Calculations on Mg2HgZnO4 (P4/mmm) with DFT (r2SCAN) yield a ρ of 7.011 g cm⁻³, an average nearest-neighbor distance of 2.233 Å, a unit-cell edge length a of 4.480 Å, a cell parameter along the c axis of 4.466 Å and an average distance from the Hg site to its 6 nearest neighbors of 2.238 Å. Calculations on ordered Sc0.75Al0.25N (Pmmm) (+1.5% biaxial strain in the (100) plane) with AM05 yield a calculated band gap of 0.18 eV. Calculations on a two-dimensional crystal of Bi2Te2Se (+3% biaxial strain in its plane) with DFT (PBE) yield a calculated minimum direct band gap of 1.135 eV. With DFT (PBE), we obtain for NaCuClI (P4/mmm) a formation energy from the elements of -0.86 eV/atom. When Lu2O3 (I213) is measured, the volume is 13.94 Å³/atom (diffraction). With DFT (PBE), we obtain for A-type Lu2O3 (P-3m1) a volume of 13.1 Å3/atom. With DFT (PBE), we obtain for Ge4Si3C (Pm) a density of states N(E) averaged over approximately EF ± 0.2 eV of 0.144 states/eV per atom. With MACE-MPA-0 (machine-learned potential), we obtain for H2CuSiO4 (Pm) an incompressibility of 77 GPa. With DFT (PBEsol), we obtain for Ti4Al2CN (P-3m1) (-0.5% uniaxial strain along [1-100]) an avg. transverse strain εT of 0.099 %. With DFT (PBE), we obtain for Ti6IrPd (P-6m2) a volume of 16.2 Å3/atom. Calculations on magnesium tin nitride (P3m1) with DFT (PBE) (remark: without LO-TO splitting) yield a highest optical phonon frequency at Γ of 639 cm-1. Calculations on B3PAsSb (Cm) with PET-OMat-S (machine-learned potential) yield a ΘD (elastic) of 622.8 K. Calculations on ordered Ge0.25Sn0.75O (P4mm) (at 3 GPa) with HSE06@PBE yield a calculated minimum direct band gap of 0.643 eV.